How well do first-principles methods describe Cr3Si-type Nb3Sb?

### Highest zone-center phonon (calculated without LO-TO splitting)
| source | value | notes |
|---|---|---|
| r2SCAN | 241 cm⁻¹ | calculated |
| PET-OMAD-S (machine-learned potential) | 232.9 cm⁻¹ | calculated |
| PBE | 232 cm⁻¹ | calculated |
| PBEsol | 248.1 cm⁻¹ | calculated |
| LDA | 248.7 cm⁻¹ | calculated |
| CHGNet 0.3.0 (machine-learned potential) | 150.6 cm⁻¹ | calculated |
| measured | 264.6 cm⁻¹ | single crystal, 33 K, Raman scattering |
| measured | 257 cm⁻¹ | single crystal, 283 K, Raman scattering |

### Band gap
| source | value | notes |
|---|---|---|
| WC | 0.00 eV | calculated |
| TPSS | 0.00 eV | calculated |
| PW91 | 0.00 eV | calculated |
| HSE06 | 0.00 eV | calculated |
| vdW-DF3-opt2 | 0.00 eV | calculated |
| SCAN | 0.00 eV | calculated |
| AM05 | 0.00 eV | calculated |
| sX-LDA | 0.00 eV | calculated |
| PBEsol | 0.00 eV | calculated |
| rev-vdW-DF2 | 0.00 eV | calculated |
| MS1 | 0.00 eV | calculated |
| RPBE | 0.00 eV | calculated |
| r2SCAN | 0.00 eV | calculated |
| LDA | 0.00 eV | calculated |
| measured | 0 eV | A15, a metal, no gap |

### Electron-phonon coupling
| source | value | notes |
|---|---|---|
| linear response in PBEsol | 0.33 | calculated |
| PBEsol | 0.316 | calculated |
| PBEsol + spin-orbit coupling | 0.3 | calculated |
| r2SCAN | 0.35 | calculated |
| measured | 0.3 | A-15, average over Fermi surface, heat capacity |

### Resistivity at 300 K
| source | value | notes |
|---|---|---|
| r2SCAN | 69 μΩ cm | calculated |
| PBEsol + spin-orbit coupling | 65 μΩ cm | calculated |
| PBEsol | 62.93 μΩ cm | calculated |
| the Boltzmann equation for a metal (on r2SCAN's electron-phonon coupling, with PBEsol's spin-orbit correction) | 74.01 μΩ cm | calculated |
| measured | 72 μΩ cm | single crystal, 300 K, four-probe ac |
| measured | 70 μΩ cm | single crystal, 295 K, spot-welded leads |

### Density
| source | value | notes |
|---|---|---|
| PBE | 8.972 g/cm³ | calculated |
| MS2 | 9.14 g/cm³ | calculated |
| LDA | 9.445 g/cm³ | calculated |
| PBEsol | 9.261 g/cm³ | calculated |
| r2SCAN | 9.03 g/cm³ | calculated |
| measured | 9.126 g/cm³ | β-W |
| measured | 8.83 g/cm³ | β-W |

### Volume
| source | value | notes |
|---|---|---|
| SevenNet-0 (machine-learned potential) | 18.74 Å³/atom | calculated |
| LDA | 17.6 Å³/atom | calculated |
| PET-MAD-S 1.6 (machine-learned potential) | 18.51 Å³/atom | calculated |
| PBEsol | 17.95 Å³/atom | calculated |
| vdW-DF3-opt2 | 18.24 Å³/atom | calculated |
| r2SCAN | 18.41 Å³/atom | calculated |
| PET-OMAD-S (machine-learned potential) | 17.98 Å³/atom | calculated |
| optB86b-vdW | 18.27 Å³/atom | calculated |
| HSE06 | 18.14 Å³/atom | calculated |
| PET-OMat-S (machine-learned potential) | 18.81 Å³/atom | calculated |
| rev-vdW-DF2 | 18.29 Å³/atom | calculated |
| PBE | 18.53 Å³/atom | calculated |
| LAK | 19.41 Å³/atom | calculated |
| MS1 | 18.2 Å³/atom | calculated |
| measured | 18.19 Å³/atom | diffraction |
| measured | 18.24 Å³/atom | diffraction |